Computed values

Task: estimate the r2SCAN+rVV10 result for P63/mmc Zr(0001) on Pnma LaYO3(100) (remark: this method failed a lab check: work of separation).
Answer: work of interfacial separation 2.00 J/m^2

Q: What does r2SCAN+rVV10 give for LuCoC2 (No. 38)?
A: The calculated bandgap energy is 0.0 eV.
As measured, LuCoC2 (Amm2) has a band gap of 0 eV (a metal, no gap).

Task: estimate the r2SCAN+rVV10 result for the Ag(111) (Fm-3m)/Ta5N6(0001) (P6_3/mcm) interface.
Answer: work of interfacial separation 2.25 J/m^2, shortest distance across the interface 2.89 Å and V_CPD 0.428 eV

Task: estimate the r2SCAN+rVV10 result for the AlTi4N3(0001) (P6_3/mmc)/HfZrO4(102) (P2_1) [ferroelectric hafnia (210)] interface.
Answer: shortest distance across the interface 2.08 Å and interface dipole barrier 1.87 eV

Q: What does DFT (r2SCAN) give for La4Mg (No. 139)?
A: The rigidity modulus is 19 GPa and the Young's modulus of elasticity is 46 GPa.

Q: What does HSE06 with spin–orbit coupling give for Al0.5625Ga0.4375As0.875Sb0.125/In0.125Ga0.875As0.3125P0.6875 on GaAs(001)?
A: The conduction band offset (In0.125Ga0.875As0.3125P0.6875 relative to Al0.5625Ga0.4375As0.875Sb0.125) is -0.0550 eV, the valence band offset (Al0.5625Ga0.4375As0.875Sb0.125 relative to In0.125Ga0.875As0.3125P0.6875) is 0.162 eV, the calculated bandgap of Al0.5625Ga0.4375As0.875Sb0.125 is 1.66 eV and the calculated bandgap of In0.125Ga0.875As0.3125P0.6875 is 1.77 eV.

Q: What does r2SCAN+rVV10 give for P4/nmm LiOH(001) on Fm-3m BaO(100)?
A: The work of interfacial separation is 0.654 J/m^2, the shortest distance across the interface is 1.62 Å and the interface dipole barrier is -0.404 eV.

Task: estimate the r2SCAN+rVV10 result for the Ag(110) (Fm-3m)/GaAs(110) (F-43m) interface (remark: this method failed a lab check: work of separation).
Answer: work of interfacial separation 1.14 J/m^2